Calculated properties

At the r2SCAN meta-GGA level, the (111) surface of AuCu3-type YTl3 (space group Pm-3m) shows a surface energy per unit area of 0.6 J m-2. At the r2SCAN+rVV10 level, Ti2ReOs (space group Fm-3m) shows a B_0 of 259 GPa. According to PET-OMATPES scaled to r2SCAN, in a cluster expansion on structures that the potential relaxed and DFT didn't, Cu3Au-type MnPt₃ has an order–disorder T_c (MLIP cluster expansion, rescaled to DFT) of 2920 K, a temperature of complete disorder from a cluster expansion fitted to a machine-learned potential and scaled to DFT of 3010 K, an antisite defect fraction x_AS(1000 K) from a DFT-scaled MLFF cluster expansion of 0.0 % and an ordering energy from an MLIP-based cluster expansion, scaled to DFT of 149 meV/atom. According to r2SCAN meta-GGA, LiW₂O₆ (space group Immm) has a shear modulus of elasticity of 114 GPa and a Young's modulus of elasticity of 262 GPa. According to r2SCAN+rVV10, La₂Si₃O₉ (space group P6₃/m) has a magnetic moment per atom of 0.0 μB/atom. According to r2SCAN+rVV10, CeThSi (space group I4/mmm) has a shear modulus of elasticity of 48 GPa and a Young's modulus of elasticity of 121 GPa. According to r2SCAN+U, the (010) surface of Ca2BiCrO6 (space group Cmc21) (on: anion) has a ΔE_ads (CH₃, anion site) of 0.41 eV. At the r2SCAN meta-GGA level, TaNbW₂B₄ (space group Pmm2) shows a calculated band-gap energy of 0.0 eV. At the r2SCAN meta-GGA level, Mg₂ZnO₃ (space group Immm) (remark: or more) shows a smallest splitting between the lowest and next conduction bands near the conduction band minimum of 5.00 eV and a CB to CB+1 separation ΔE at the CBM k-point of 5.00 eV. According to r2SCAN+rVV10, SrGe₃S₄ (space group Pm) has a shear modulus of elasticity of 29 GPa and a Young's modulus of elasticity of 71 GPa. Experimentally, KClO4 (Pnma) has a bulk modulus of 20.7 GPa (orthorhombic, powder, high-pressure EDXRD). At the r2SCAN+rVV10 level, KClO₄ (space group Pnma) shows a B_0 of 26 GPa. According to HSE06+D3, Au₃(NO₂)₄(NO₃)₁₆As (space group P-1) has a calculated band-gap energy of 3.4 eV. At the r2SCAN meta-GGA level, Sc₃Rh₃SiP₂ (space group P-62m) shows a shear modulus of elasticity of 81 GPa and a Young's modulus of elasticity of 209 GPa. At the a hydrogen-like model (on r2SCAN+rVV10's band mass) level, F on Se's site in Bi4Te3Se3 (space group R3m) (remark: a hydrogen-like estimate) shows a HSE06 donor ionization energy of 0.00 eV and a depth of the deepest CTL from the closest band edge (HSE06 hybrid functional) of 0.00 eV. Experiment gives LaMg3 (Fm-3m) a formation enthalpy of -53.6 kJ/mol. According to r2SCAN meta-GGA, LaMg₃ (space group Fm-3m) has an E_form of -0.2 eV per atom. At the r2SCAN meta-GGA level, YZrGa₃ (space group Cmmm) shows a shear modulus of elasticity of 46 GPa and a Young's modulus of elasticity of 117 GPa. According to r2SCAN meta-GGA, Pt₅B₂ (space group C2/c) has a resistivity × mean free path (ρλ) of 12.1 10⁻¹⁶ Ω m², a resistivity times electron mean free path along the axis where the product is smallest of 10.7 10⁻¹⁶ Ω m², a highest ρλ among the transport axes of 13.5 10⁻¹⁶ Ω m² and a transport spin polarization (negative if minority spins dominate) of 0.00 %. According to r2SCAN meta-GGA, MnNi3Ga (space group C2/c) has a density of 8.61 g/cm³, a signed distance to the hull of all other phases (positive above) of 51 meV/atom, an E_coh of 4.28 eV per atom and a N(E_F) of 0.53 per eV per atom. According to r2SCAN meta-GGA, a (100)-oriented surface of Ti₈ON₇ (space group Fm-3m) has a r2SCAN E_ad(CO) of -1.027 eV. According to r2SCAN meta-GGA, the (11-23) surface of PrMg2Ni8Pd (space group R-3m) has a surface energy per unit area of 1.8 J m-2. In experiments on HfSi2 (Cmcm), the volume is 16.23 Å³/atom (diffraction). At the RPBE level, C49 HfSi₂ (space group Cmcm) (compare: mixture) shows a V_RPBE of 16.71 Å^3/atom and an energy of formation E_f at the RPBE level of -0.522 eV per atom. At the r2SCAN meta-GGA level, FeCo₅ (space group P-3m1) shows a density of 8.73 g/cm³, a signed distance to the hull of all other phases (positive above) of 9 meV/atom, an E_coh of 4.78 eV per atom and a N(E_F) of 0.77 per eV per atom. According to r2SCAN+U, at the ground state's structure, Sr₃(BO₃)₂ (space group R-3c) has an estimated depth of the Eu²⁺ 5d level below the conduction band minimum of 0.51 eV. According to r2SCAN+rVV10, In₇RhAs₈S₃₂ (space group I-4) (remark: the magnetic order is undecided) has a maximum local magnetic moment of 0.87 μB, a saturation magnetization of 0.02 T and an energetic preference for ferromagnetism over the lowest-lying alternative ordering of 0.0 meV per magnetic atom. According to DFT (PBEsol), the (0001) surface of Sc5Ge3 (space group P63/mcm) has an electron work function of 2.8 eV. According to r2SCAN meta-GGA, CuMgInTe₃ (space group Cm) has a density of 5.15 g/cm³, a signed distance to the hull of all other phases (positive above) of 25 meV/atom and an E_coh of 3.04 eV per atom. According to r2SCAN+U, Zr₇VMo₈O₃₂ (space group C2) has an E_form of -2.8 eV per atom. According to r2SCAN meta-GGA, V₄W₅Mo₂ (space group C2/m) has a B_0 of 267 GPa. According to r2SCAN meta-GGA, V₂Mo₂C₃ (space group C2/m) has a minimum plasma frequency over all directions of 3.39 eV, an ω_p (maximum over directions) of 5.28 eV, a plasma energy along the a direction of 3.42 eV, a plasma frequency for light polarized along b of 5.28 eV, a plasma energy along the c direction of 3.68 eV and a root mean square Fermi velocity of 3.79 10⁵ m/s. According to r2SCAN meta-GGA, Y₁₆NiW₇O₄₈ (space group P1) has an E_form of -3.2 eV per atom. At the r2SCAN+rVV10 level, a (001)-oriented surface of P₄O₆ (space group P2₁/m) shows a surface energy per unit area of 0.2 J m-2. According to HSE06 hybrid DFT, K₃NbS₄ (space group Pnma) has a calculated band-gap energy of 3.3 eV.